Task: estimate the DFT (PBE) result for Ga₄Te₂SeS [Pm] (remark: doubtful: it includes the strain energy of another functional's geometry).
Answer: E_f -0.46 eV/atom

Q: What does r2SCAN meta-GGA give for O replacing N (next to 6 Nb) in Nb₂TaN₃ [P6̄m2] (8.33% O)?
A: The density of electronic states g(E) within roughly 0.4 eV on either side of the Fermi level is 0.097 states/eV per atom.

Task: estimate the HSE06@PBE result for the (100) surface of matlockite-type BaFCl [P4/nmm] (4.4 Å film).
Answer: electron affinity (EA) 1.56 eV

Task: estimate the DFT (PBEsol) result for AlTlSSe [R3m].
Answer: lattice parameter along the a axis 3.653 Å and c 22.60 Å

Q: What does MACE-MPA-0 (machine-learned potential) give for La4Mn2FeCoSn4 [I-42m]?
A: The E_f is -0.39 eV/atom.

Task: estimate the DFT (PBEsol) result for a (0001) slab of α-Ti (9.2 Å film).
Answer: density of electronic states g(E) within roughly 0.2 eV on either side of the Fermi level 1.666 states/eV per atom

In the lab, InN (P63mc) shows an electron affinity of 5.7 eV.
Task: estimate the MS2 result for a (101̄0) slab of InN (12.4 Å film).
Answer: electron affinity (EA) 4.96 eV

Task: estimate the DFT (PBE) result for a (010) slab of ZnCdO₂ [Cm] (6.8 Å film).
Answer: computed band gap 0.87 eV

Q: What does MACE-MPA-0 (machine-learned potential) give for a neutral Si interstitial in Co2NiSi6 [I4/mmm] (45-atom cell, from the pure elements)?
A: The formation energy is 2.83 eV.

Task: estimate the AM05 result for half-Heusler PtHfGe [F4̄3m].
Answer: CBM effective mass 1.00 m₀

Q: What does RPBE give for Cu₅Co [P2/m]?
A: The density of electronic states g(E) within roughly 0.2 eV on either side of the Fermi level is 0.549 states/eV per atom, the spin polarisation in the vicinity of the Fermi level is -42.67 % and the highest spin moment of any atom is 1.417 μ_B.

Task: estimate the DFT (PBEsol) result for a (010) slab of SnInAg [Amm2] (5.2 Å film).
Answer: surface energy σ 0.65 J/m²

Q: What does DFT (PBE) give for D023 Al₃Hf [I4/mmm] (remark: doubtful: it relaxed to a cell whose proportions differ from the given one's by over 8%)?
A: The mean atomic volume is 17.2 Å³ per atom.

Q: What does DFT (PBEsol) give for a (112̄0) slab of InScN₂ [R3̄m] (4.9 Å film)?
A: The mean nearest-neighbour (NN) spacing is 2.188 Å, the film thickness t from the outermost nuclear positions is 3.316 Å and the shortest interatomic distance is 2.080 Å.

Task: estimate the DFT (PBEsol) result for a (001) slab of RhRu₂ [Cmcm] (10.7 Å film).
Answer: surface energy σ 2.89 J/m²

Task: estimate the DFT (PBE) result for Te replacing As (site 3 of 3) in Al₆PAs₃Sb₂ [P1] (1 in 9).
Answer: ΔE_sub 1.05 eV

Task: estimate the r2SCAN meta-GGA result for In replacing Cd in CdAs₂ [I4₁22] (1 in 8).
Answer: ΔE_sub 0.36 eV

Q: What does DFT (PBE) give for Ag replacing Ru in NiRuSi₄ [P4/mmm] (1 in 4)?
A: The lattice parameter along the a axis is 3.930 Å, the c is 5.664 Å, the average distance from the impurity site to the 8 nearest atoms is 2.587 Å and the change in cell volume per atom is 2.160 %.

Task: estimate the DFT (PBEsol) result for Zr₂HfS₆ [P3̄m1].
Answer: mean atomic volume 18.4 Å³ per atom

Q: What does r2SCAN+D3(BJ)-ATM give for a neutral missing Mg atom in AgYMg [P31m] (27-atom cell, from the pure elements) (remark: doubtful: it includes the strain energy of another functional's geometry)?
A: The formation energy is 1.64 eV.

Q: What does GLLB-SC give for a (100) slab of GeSiO₄ [Pmn2₁] (8.3 Å film)?
A: The computed band gap is 3.39 eV.

Q: What does DFT (PBE) give for the (110) surface of rock-salt MgSe [Fm-3m] (9.7 Å film)?
A: The electron affinity (EA) is 4.07 eV.

When bulk SrSiN2 (P21/c) is measured, the optical gap is 4.2 eV (roughly, at an unstated temperature).
Q: What does HSE06@PBE give for a (010) slab of SrSiN₂ [P2₁/c] (10.9 Å film)?
A: The computed Eg^dir is 3.282 eV.

Q: What does WC give for a (0001) slab of hexagonal diamond Si (15.9 Å film, hydrogen-capped)?
A: The ionisation energy is 4.48 eV.